Computed values

crystal & space group & measured & functional & volume per atom [A^3/atom] \\
\hline
Bi2FeCrO6 & R3 & - & r2SCAN & 12.2 \\
ZrTi$_{4}$C$_{5}$ & I4/m, No. 87 & - & PBE & 10.8 \\
L12-ordered CuAu$_{3}$ & - & volume 17.07 Å³/atom (diffraction) & r2SCAN & 16.2 \\
CsLiCd3Te4 & R3m & - & r²SCAN+rVV10 & 34.7 \\
Pu$_{2}$RuHg & P4/mmm, No. 123 & - & PBE & 22.6 \\
Ba2CaIrO6 & Fm-3m & volume 14.63 Å³/atom (298 K, diffraction) & PBE & 15.0 \\
LuAgF$_{4}$ & I4/mcm, No. 140 & - & r2SCAN & 13.9 \\
Eu$_{2}$Bi$_{2}$S$_{5}$ & P$\bar{3}$m1, No. 164 & - & r²SCAN+rVV10 & 25.8 \\
Ca$_{2}$HfZrO$_{6}$ & P2$_{1}$/c, No. 14 & - & r2SCAN & 12.8 \\
LaMnO$_{3}$ & Imma, No. 74 & LaMnO3 (Pnma): volume 12.12 Å³/atom (diffraction) & r²SCAN+U & 12.1 \\
LaBiO2Cl2 & P21/m & - & r²SCANh & 19.4 \\
Lu$_{6}$NiPdSn & Immm, No. 71 & - & r2SCAN & 24.0 \\
Pt$_{2}$Te$_{3}$ & R$\bar{3}$m, No. 166 & volume 23.54 Å³/atom (diffraction) & r²SCAN+D4 & 24.1 \\
double perovskite Ba2ScTaO6 & Fm-3m & - & r2SCAN & 14.0 \\
BiIrSe$_{2}$S & Pnma, No. 62 & - & r²SCAN+rVV10 & 21.8 \\
Li$_{2}$ZnS$_{2}$ & P3m1, No. 156 & - & r²SCANh & 16.5 \\
Ag$_{2}$Ba$_{9}$As$_{2}$S$_{7}$ & R$\bar{3}$m, No. 166 & - & PBE & 31.8 \\
BeWN$_{2}$ & Pbca, No. 61 & - & r²SCANh & 8.9 \\
CsOsO$_{4}$ & I4$_{1}$/a, No. 88 & - & r2SCAN & 21.6 \\
RbGd$_{2}$MnO$_{5}$ & P4/mbm, No. 127 & - & PBE & 14.2 \\
Cr$_{2}$F$_{5}$ & C2/c, No. 15 & volume 12.85 Å³/atom (diffraction) & r²SCAN+U & 12.8 \\
Ba$_{2}$H$_{3}$I & P$\bar{3}$m1, No. 164 & - & r²SCANh & 23.7 \\
TiPt & Cmcm, No. 63 & TiPt (Pm-3m): volume 16.26 Å³/atom (diffraction) & PBE & 16.1 \\
TlAgSe & P6$_{3}$/mmc, No. 194 & TlAgSe (Pnma): volume 25.11 Å³/atom (diffraction) & r2SCAN & 26.5 \\